r²SCAN gives the double perovskite Ba₂CaTeO₆ (110) surface a surface energy of 1.24 J/m².
derived from DFT (r2SCAN) gives K₂PbCl₄ in Pbam a band gap of the r2SCAN run from which G0W0 starts of 3.76 eV.
PBEsol+DMFT at 600 K with a fixed double counting, paramagnetic predicts that MnRhAs in P-62m has a paramagnet's gap by DMFT of 0.0 eV, a largest instantaneous local moment along one axis by DMFT of 3.74 μB and a paramagnet's largest lasting local moment along one axis by DMFT of 3.60 μB.
r²SCAN gives TiPdAu₂ in Pmmn a theoretical band gap of 0.00 eV.
r²SCAN gives Mg₃IrO₆ in R-3 a bulk modulus of 144 GPa.
diffusion Monte Carlo on cohesion (with LDA's fixed nodes, against r2SCAN+rVV10) gives monoclinic CaC₂-III a correction by diffusion Monte Carlo to the cohesive energy of -0.10 eV per atom.
a learned potential, at 300 K with vibrations, on a structure that the potential relaxed and DFT didn't gives monoclinic K2TeBr6 in P21/c a volume at 300 K with vibrations by a learned potential of 33.59 Å³ per atom. Experimentally, it has a volume of 33.61 Å³/atom (diffraction).
r2SCAN+U+rVV10 gives Tutton salt Cs₂Mg(SO₄)₂·6H₂O a net moment of 0.00 μB per atom.
r²SCAN gives the (111) surface of Ta3Sn in Pm-3n a surface energy of 2.13 J/m².
PBEsol+DMFT at 600 K with a fixed double counting, paramagnetic gives K2Fe5Se5 in I4/m a paramagnet's gap by DMFT of 0.0 eV, a largest instantaneous local moment along one axis by DMFT of 2.95 μB and a paramagnet's largest lasting local moment along one axis by DMFT of 2.80 μB.
r2SCAN+rVV10 gives LiZnPO₄·H₂O in Pna2₁ a density of 2.97 g/cm³, an energy above competing phases of 13 meV/atom and a cohesive energy of 4.54 eV/atom. When it is measured, the density is 2.86 g/cm³ (zeolite ABW type, powder, 298 K, calculated from X-ray cell, X-ray Rietveld refinement).
r²SCAN predicts that Ti₅GeSi₂ in I4/mcm has a largest atomic moment of 0.44 μB, a magnetisation of 0.00 T, a size of the spin polarisation at Fermi level of 0.00 % and a lead of parallel spins over the best other order of -17 meV per magnetic atom.